First-principles data

HfMoN2 in P-3m1 by DFT-r2SCAN (remark: doubtful) => density of electronic states g(E) within roughly 0.2 eV on either side of the Fermi level 0.238 states/eV per atom
ordered Mg2BiBr0.5Cl0.5 in P2/m, monoclinic by HSE06@PBE (remark: doubtful: the cells may differ in a second way, such as a distortion that only some of them made, so their differences needn't come from the stated change) => calculated Eg (direct) 1.237 eV
BiMnMoO6 (bismuth manganese molybdenum oxide) in C2, monoclinic by PBE+U => magnetic moment 0.44 μB per atom
SnSi7 in R3, on the lattice of GeSi7 by DFT-PBEsol => density of electronic states g(E) within roughly 0.2 eV on either side of the Fermi level 0.146 states/eV per atom
O3-NaO2Rh, under biaxial strain of -0.75% in the (0001) plane by DFT-PBEsol (remark: without LO-TO splitting) => highest Γ-point phonon frequency 523 cm⁻¹
SrZnSe2 (strontium zinc selenide) in P3m1, trigonal, 0.5 GPa by PET-OMAD-S (machine-learned potential) => atomic volume 29.8 A^3/atom
titanium orthosilicate in C2, monoclinic by SevenNet-0 (machine-learned potential) => lowest Γ-point phonon frequency excluding acoustic modes (imaginary reported as negative) -28.80 cm⁻¹
CaCu5-type lanthanum pentanickel, +1.6% biaxial strain in (0001), no Poisson relaxation by WC => density of electronic states g(E) within roughly 0.2 eV on either side of the Fermi level 1.081 states/eV per atom, electron spin polarization in an energy window around EF -21.59 %, maximum site-projected spin moment 0.299 μB
Hf4AlN3 in P63/mmc by DFT-PBE => atomic volume 13.7 A^3/atom
ferruccite (NaBF4) in Cmcm, +1% biaxial strain in the (100) plane by DFT-PBEsol => energy relative to the unstrained structure 0.209 meV per atom, average in-plane stress (tensile positive) 0.550 GPa
Al3BCPt3 in Amm2, orthorhombic by DFT-PBE => atomic volume 15.0 A^3/atom
aluminium monoselenide, free-standing 2D crystal, uniaxial Δa/a0 = +1.5% at fixed transverse dimensions, with a the shortest lattice vector by HSE06@PBE => IP 5.49 eV
epsilon-titanium(II) hydride, under biaxial strain of -1.6% in the (001) plane by DFT-PBEsol => atomic volume 6.9 A^3/atom [lab value: unstrained TiH2 (I4/mmm): volume = 7.25 Å³/atom (diffraction)]
BaCaSn2O6 in Fm-3m by DFT (LDA) (remark: doubtful) => reciprocal of the direction-averaged inverse hole effective mass 0.955 m0
Cs2AgAlF6 (cesium silver aluminum fluoride) in Fm-3m, cubic by DFT-PBEsol => incompressibility 53 GPa
ordered In0.5Ga0.5S in P-6m2, hexagonal by PBE+D3(BJ) => calculated bandgap 1.00 eV